Calculated properties

compound & symmetry & case & method & result & experiment \\
\hline
monoclinic ordered Sn$_{0.5}$Si$_{0.5}$O$_2$ & P2 & Va$_{O}^{0}$ defect (site 4 of 6), relative to the pure elements, supercell of 36 atoms & GGA-PBEsol & ΔE$_f$ 2.29 eV & - \\
trigonal ordered HgS$_{0.5}$Se$_{0.5}$ & P3m1 & - & GGA-PBEsol & K$_0$ 54 GPa & - \\
ZrTiH4 & C2/m & W substituting for Zr, 1 in 4 & MS2 & D(E) averaged from about 0.4 eV below to about 0.4 eV above E$_F$ 0.431 states/eV per atom & - \\
tetragonal CuAl$_3$ & P4/mmm & - & GGA-PBE & D(E) averaged from about 0.4 eV below to about 0.4 eV above E$_F$ 0.345 states/eV per atom & - \\
tetragonal Mn$_2$CoNiAl$_2$Si$_2$ & P-4m2 & - & revPBE & D(E) averaged from about 0.4 eV below to about 0.4 eV above E$_F$ 0.441 states/eV per atom & - \\
hexagonal ordered Sn$_{0.5}$Ge$_{0.5}$ (10-10) surface & P6$_3$mc & 7.5 Å thick hydrogen-passivated film & r²SCAN & conduction band minimum below the vacuum level 3.61 eV & - \\
Ruddlesden–Popper Sr$_3$Ti$_2$O$_7$ & I4/mmm & - & GGA-PBE & unit cell dimension a 3.938 Å; length of lattice vector c 20.50 Å & a = 3.899, c = 20.315 Å (295 K, powder XRD) \\
hexagonal KMo$_2$AgC$_2$ & P-6m2 & Va$_{Ag}^{0}$ defect, simulation box of 24 atoms & GGA-PBEsol & average outward breathing displacement of the defect's nearest neighbours 0.013 Å; maximum host-atom displacement Δr$_{max}$ 0.050 Å & - \\
orthorhombic Ag2SO4 & Fddd & (010) surface, 5.7 Å film & HSE06@PBE & conduction band minimum below the vacuum level 4.54 eV & - \\
aluminum(III) oxide & - & (0001)-oriented film, thickness ≈ 9 Å & HSE06@PBE & conduction band minimum below the vacuum level 1.41 eV & - \\
monoclinic RuIr$_2$NiSi$_8$ & P2/m & - & PET-OMat-S (machine-learned potential) & shear modulus (VRH average) 43.08 GPa; E$_{VRH}$ 118.8 GPa; Γ-point frequency of the computational cell's topmost phonon branch 379.5 1/cm & - \\
zinc-blende hafnium(IV) carbide & - & - & PET-OMat-S (machine-learned potential) & atomic volume 16.0 Å³ per atom & - \\